Calculated properties

DFT-r2SCAN run on MnP-type FeP, [010], [001] shear strain component = +3.38% (remark: doubtful) finished: DOS within ~0.2 eV of E_F = 0.102 states/eV per atom
PET-OMat-S (machine-learned potential) run on Sr2Cu2SiGe [Pmm2] finished: minimum optical phonon frequency ω_min at the Γ point (imaginary modes negative) = 86.84 cm^-1
PET-OMAD-S (machine-learned potential) run on SiGa [F-43m] finished: total-energy difference E − E_I-4m2 = 134.0 meV per atom
DFT (LDA) run on Cd2Be2S3Se [Pmm2] finished: atomic volume = 19.2 Å^3/atom
PW91 run on Sr2CuO3 [Immm] (remark: doubtful: it includes the strain energy of another functional's geometry) finished: ΔH_f = -2.10 eV per atom
DFT-PBEsol run on B4N3As [P3m1] finished: ΔH_f = -0.43 eV per atom
DFT-HSE06 run on CdCl2-type CoCl2, [11-20] axis strained uniaxially by -0.8% finished: maximum local spin moment = 2.687 μ_B [experimental value: unstrained CoCl2 (R-3m): ordered moment 3 μB (for Co, neutron diffraction)]
DFT-PBEsol run on WCoPtNi [Pmmm], at the lattice parameters of FeCoPtNi finished: DOS within ~0.2 eV of E_F = 1.243 states/eV per atom, maximum local spin moment = 0.000 μ_B
SevenNet-l3i5 (machine-learned potential) run on FeSb [Cmcm], -1.6% isotropic strain within the (001) plane finished: atomic volume = 17.1 Å^3/atom
DFT-PBEsol run on RuNiGa2 [P4/mmm], [100], [001] shear strain component = +1.5% finished: N(E_F) = 0.340 states/eV per atom, avg. Fermi velocity v_F = 5.521 10⁵ m/s
PET-MAD-S 1.6 (machine-learned potential) run on w-BN [P63mc], under an applied pressure of 4 GPa finished: atomic volume = 5.8 Å^3/atom [experimental value: BN (F-43m) at ambient pressure: volume 5.91 Å³/atom (diffraction)]
DFT-PBE run on BiGe2SbS5, nanosheet finished: ΔH_f = -0.25 eV per atom